V2Ni in C2/m was studied in SevenNet-0 (machine-learned potential), where its volume per atom equals 12.8 Å^3/atom. ordered GaP0.5As0.25Sb0.25 in Pmm2 was studied in DFT (PBEsol), where its me* equals 0.06 m₀. B3 MgSe (+1.5% biaxial strain in the (111) plane) was studied in DFT (PBEsol), where its strain energy per atom equals 2.934 meV per atom and its average in-plane stress (tensile positive) equals 1.211 GPa. Within hybrid DFT (HSE06), LiLu2RuO6 in P2_1/c is found to have a calculated VBM–CBM gap of 2.22 eV. NaScCuAgCl6 in R3 was studied in AM05, where its formation enthalpy equals -1.49 eV atom⁻¹. Within DFT (r2SCAN), Mg3ZnSe4 in R-3m (at 2.5 GPa) is found to have a volume per atom of 19.4 Å^3/atom. Mg6In2N in P4/mmm was studied in hybrid DFT (HSE06), where its formation enthalpy equals -0.25 eV atom⁻¹. CaCu4Sb2 in R-3m was studied in MACE-MPA-0 (machine-learned potential) (remark: without LO-TO splitting), where its highest phonon wavenumber at q = 0 (without LO–TO splitting) equals 183 1/cm. ScGa3Al2 in P-3m1 (on the lattice of YGa3Al2) was studied in DFT (r2SCAN), where its mean nearest-neighbor separation equals 2.742 angstrom and its mean distance between the scandium site and the 14 closest atoms equals 3.122 angstrom. ordered CaSi0.5Ge1.5O5 in P-1 was studied in DFT (r2SCAN), where its D_calc equals 4.610 g/cm^3, its mean nearest-neighbor separation equals 1.820 angstrom, its lattice constant a equals 5.381 angstrom, its unit cell dimension b equals 5.447 angstrom, its cell length c equals 6.775 angstrom and its avg. distance from Ge to its 4 NNs equals 1.789 angstrom. C40 NbSi2 in P6222 was studied in DFT (r2SCAN) (remark: without LO-TO splitting), where its highest phonon wavenumber at q = 0 (without LO–TO splitting) equals 396 1/cm. ordered SrMg0.5Cd1.5InSn in C2 was studied in DFT (r2SCAN), where its formation enthalpy equals -0.43 eV atom⁻¹. Within MACE-MPA-0 (machine-learned potential), SrAgZn2Al in Imm2 is found to have a lowest q = 0 optical phonon frequency ν_opt (minus sign if imaginary) of 69.26 1/cm. Pt2Ga2Al in P-3m1 was studied in DFT (PBEsol), where its electron-phonon resistivity at 300 K equals 10.4 μΩ cm. Within TM, CsLiCdSe2 in I-4m2 is found to have a harmonic mean of the directional hole effective masses of 0.591 m₀. BaBi in C2/m was studied in SG4, where its formation enthalpy equals -0.83 eV atom⁻¹. Ta2Nb4MoW5 in Cm was studied in DFT (r2SCAN), where its avg. distance from Mo to its 8 NNs equals 2.785 angstrom and its avg. distance from W to its 8 NNs equals 2.793 angstrom. Within hybrid DFT (HSE06), ordered ScAs0.25Sb0.75 in Cmmm is found to have a formation enthalpy of -1.23 eV atom⁻¹. CoPt8 in I4/mmm (at 5 GPa) was studied in PET-OMat-S (machine-learned potential) (remark: without LO-TO splitting), where its highest phonon wavenumber at q = 0 (without LO–TO splitting) equals 181 1/cm. CaSn2 in P-3m1 was studied in PET-MAD-S 1.6 (machine-learned potential), where its formation enthalpy equals -0.50 eV atom⁻¹. Within PBEsol+SOC, Rh2CuSi in P4/mmm is found to have a calculated VBM–CBM gap of 0.00 eV. ordered In0.8Al0.2Sb0.6As0.4 in Imm2 was studied in hybrid DFT (HSE06), where its me* equals 0.03 m₀. Hf4ZnGaO2 in P-6m2 was studied in DFT (PBEsol), where its D_calc equals 12.08 g/cm^3, its mean nearest-neighbor separation equals 2.389 angstrom, its lattice constant a equals 3.187 angstrom, its cell length c equals 13.76 angstrom and its mean distance between the oxygen site and the 6 closest atoms equals 2.244 angstrom. Within DFT (r2SCAN), Y3HfZr2P6 in C2/m is found to have a formation enthalpy of -1.69 eV atom⁻¹. Within DFT-LDA, Ta2Nb3 in Fmmm is found to have a DOS near EF (about ±0.2 eV) of 1.452 states/eV per atom. ordered InP0.5As0.25Sb0.25 in P3m1 was studied in vdW-DF2, where its isotropic shear modulus μ (Hill approximation) equals 19.93 GPa, its VRH-averaged elastic modulus E equals 50.80 GPa, its elastic constant C11 equals 65.57 GPa, its elastic constant C12 equals 27.70 GPa, its elastic constant C13 equals 18.09 GPa and its elastic constant C33 equals 79.04 GPa. ordered LiTa0.5Nb0.5O3 in Amm2 (-0.5% biaxial strain in the (001) plane) was studied in AM05, where its volume per atom equals 14.2 Å^3/atom. CuF2 in Cmce was studied in rVV10, where its volume per atom equals 11.9 Å^3/atom. Measurements on CuF2 (P21/c) find a volume of 11.57 Å³/atom (diffraction). Within r²SCAN+D3(BJ)-ATM, SrS2O6 in R3 is found to have a volume per atom of 18.7 Å^3/atom. InGa3NAs3 in Pm (+3% biaxial strain in the (010) plane) was studied in r²SCAN+D3(BJ), where its DOS near EF (about ±0.2 eV) equals 0.056 states/eV per atom, its strain energy per atom equals 20.20 meV per atom and its average in-plane stress (tensile positive) equals 5.075 GPa. Within DFT (r2SCAN), Hf2ZrIr6Pt3 in C2/m (+1.5% biaxial strain in the (001) plane) is found to have a DOS near EF (about ±0.4 eV) of 0.499 states/eV per atom, a strain energy per atom of 12.84 meV per atom and an average in-plane stress (tensile positive) of 8.490 GPa. MgLu2Al7 in P-4m2 was studied in PET-OMat-S (machine-learned potential), where its formation enthalpy equals -0.16 eV atom⁻¹.